First-principles data

With DFT-HSE06, we obtain for PbPdF6 (R-3m) a computed band gap of 3.5 eV.
Calculations on monoclinic Li2HfO3 (No. 15) with DFT-PBE yield a computed band gap of 4.4 eV.
Calculations on hexagonal PbCl2 (No. 189) with DFT-HSE06 yield a computed band gap of 3.8 eV. When PbCl2 (orthorhombic, Pnma) is measured, the band gap is 4.88 eV (298 K).
Calculations on orthorhombic BaPb2F6 (No. 71) with PBE0 yield a computed band gap of 6.6 eV.
With DFT-HSE06, we obtain for tetragonal KInS2 (No. 122) a computed band gap of 2.9 eV.
With r²SCAN+rVV10, we obtain for orthorhombic Rb2(OH)2·H2O (No. 38) a computed band gap of 4.5 eV.
With DFT-HSE06, we obtain for tetragonal Sr(N3)2 (No. 97) a computed band gap of 5.2 eV.
Calculations on Pa3Sn4 (I-43d) with DFT-PBEsol yield a computed band gap of 0.0 eV.
Calculations on rhombohedral Ac3SbSe3 (No. 161) with DFT-HSE06 yield a computed band gap of 1.3 eV.
With DFT-PBE, we obtain for hexagonal KSn2IrS6 (No. 193) (no spin) a computed band gap of 1.8 eV.
With DFT-r2SCAN, we obtain for orthorhombic SrNiMnN2 (No. 59) a computed band gap of 0.0 eV.
Calculations on cubic CsRbAu2 (No. 225) with QSGW yield a computed band gap of 2.3 eV.
Calculations on Al2SiO2N2 (R3m) with DFT-HSE06 yield a computed band gap of 4.8 eV. Experimentally, Al2SiO2N2 (beta-sialon, P63/m) has a band gap of 5.0 eV (ceramic).
With r²SCAN+U, we obtain for orthorhombic NaTeO2Cl (No. 63) a computed band gap of 3.4 eV.
With DFT-HSE06, we obtain for orthorhombic SrB4O7 (No. 31) a computed band gap of 9.2 eV. Measurements on it find an optical gap of 10.33 eV (orthorhombic Pmn21, optical absorption edge).
With DFT-PBEsol, we obtain for LaYNi4 (F-43m) a computed band gap of 0.0 eV.
Calculations on Ni4Cu3Al9 (Pm-3m) with DFT-r2SCAN yield a computed band gap of 0.0 eV.
Calculations on rutile SnO2 (No. 136) with r²SCANh yield a computed band gap of 2.8 eV. Experimentally, it has a band gap of 3.5 eV (n-type electrode).
Calculations on orthorhombic Tl2AgCuTe2 (No. 31) with DFT-HSE06 yield a computed band gap of 1.0 eV.
With r²SCAN+U, we obtain for cubic RbAgMnF6 (No. 216) a computed band gap of 1.6 eV.
With DFT-HSE06, we obtain for Li2TiGeO5 (Pmn21) a computed band gap of 5.5 eV.
Calculations on triclinic RbSbAsF7 (No. 2) with DFT-HSE06 yield a computed band gap of 5.6 eV.
Calculations on hexagonal CaAuSb (No. 194) with DFT-HSE06 yield a computed band gap of 0.0 eV.
With DFT-HSE06, we obtain for hexagonal Hg3AsSe4I (No. 186) a computed band gap of 2.1 eV. Measurements on Hg3AsSe4I (P63mc) find an optical gap of 2.13 eV (taken as an indirect gap, at an unstated temperature, from a Tauc plot of absorption, on a single crystal).
With DFT-HSE06, we obtain for orthorhombic BaSmCuS3 (No. 63) (remark: 4f levels left out) a computed band gap of 2.1 eV.
Calculations on tetragonal InCrF3 (No. 140) with r²SCAN+U yield a computed band gap of 1.3 eV.
Calculations on monoclinic CdAl2SnN4 (No. 7) with DFT-HSE06 yield a computed band gap of 2.6 eV.
Calculations on monoclinic CrOF (No. 14) with r²SCAN+U yield a computed band gap of 2.4 eV.
Calculations on FeRuOsGa (F-43m) with DFT-r2SCAN yield a computed band gap of 0.0 eV.
With DFT-HSE06, we obtain for Rb2AgTaS4 (Fddd) a computed band gap of 3.5 eV.
With DD-RSH-CAM with spin-orbit coupling, we obtain for monoclinic MgBe4TeSe4 (No. 4) a computed band gap of 4.2 eV.
With r²SCAN+rVV10, we obtain for monoclinic KNaTiO3 (No. 15) a computed band gap of 4.2 eV.